In the lab, unstrained InGaZnO4 (R-3m) shows a band gap of 3.27 eV (powder, optical gap). GW (G0W0@r2SCAN) predicts that IGZO in R3m, No. 160 (+4.5% shear strain between [0001] and [11-20]) has a calculated band gap of 3.07 eV.
DFT-PBEsol gives ordered Rb2Se0.5S2.5 in Cm, No. 8 an electron effective mass of 0.57 electron masses.
DFT-PBEsol predicts that Fe3Co2Pd in P2/m, No. 10 has a magnetic moment of 1.98 μB per atom.
PBEsol+DMFT gives Cr2FeAl in Pmmm (+2.4% biaxial strain in the (001) plane) a largest lasting moment of a d shell in the paramagnet of 0.712 μB, a largest instantaneous moment of a d shell of 2.136 μB and a mass enhancement of the quasiparticles of 1.770.
DFT-PBEsol predicts that HfCrSi2C4 in P3m1 has a largest spin moment on one atom of 1.585 μB.
r2SCAN+rVV10 predicts that ordered Sn0.75Ge0.25O in P1, No. 1 has a highest zone-centre vibration of the computed cell of 577.7 cm⁻¹ and an energy of mixing from GeO and SnO in the Pca21 structure of -6.891 meV/atom.
DFT-PBEsol gives AuAg4Sn in C2/m, No. 12 a bulk modulus of 113 GPa.
DFT-PBEsol predicts that VTiCN in R-3m has an elastic constant C33 of 568.8 GPa, an elastic constant C44 of 205.6 GPa, a Poisson's ratio (Hill average) of 0.226, a longitudinal speed of sound in a polycrystal of 10.09 km/s, a transverse speed of sound in a polycrystal of 6.003 km/s and an elastic Debye temperature of 948.7 K.
PET-OMAD-S (machine-learned potential) gives cubic perovskite BaNbO3 in Pm-3m (at 5 GPa) a shear modulus (Hill average) of 96.90 GPa, a Young's modulus (Hill average) of 250.1 GPa, an elastic constant C11 of 376.4 GPa, an elastic constant C12 of 110.3 GPa, an elastic constant C44 of 78.20 GPa and a Poisson's ratio (Hill average) of 0.290.
DFT-r2SCAN gives B4N3P in Cm, No. 8 (-0.5% biaxial strain in the (001) plane) a lattice constant a of 9.044 Å, a lattice constant b of 2.715 Å, a lattice constant c of 4.787 Å, a density of 3.337 g/cm³, a mean distance to the nearest neighbour of 1.618 Å and a shortest distance from N to its first shell of neighbours of 1.558 Å.
vdW-DF3-opt1 predicts that ZnCuGaAl in Cmme, No. 67 (remark: doubtful: it includes the strain energy of another functional's geometry) has a formation energy of 0.00 eV per atom.
DFT-r2SCAN gives MoAlOCl4 in C2, No. 5 (on the lattice of MoTlOCl4) a magnetic moment of 0.43 μB per atom.
DFT (LDA) gives Ta2NbWGe2Si6 in I4mm, No. 107 a density of states within about 0.4 eV of the Fermi level of 0.277 states/eV per atom.
r2SCAN+SOC gives GeSb2Se2Te2 in R-3m, No. 166 a density of states within about 0.2 eV of the Fermi level of 0.127 states/eV per atom.
DFT (LDA) gives SrAgAs in P63/mmc, No. 194 a lowest optical phonon at the zone centre (negative if imaginary) of 48.60 cm⁻¹.
DFT-PBEsol predicts that AgTlGeF6 in P312 (-3% biaxial strain in the (0001) plane) has a lowest optical phonon at the zone centre (negative if imaginary) of -39.19 cm⁻¹, a mean electronic relative permittivity of 2.497, a long-wavelength refractive index (mean over directions) of 1.580 and a birefringence (extraordinary less ordinary index) of -0.014.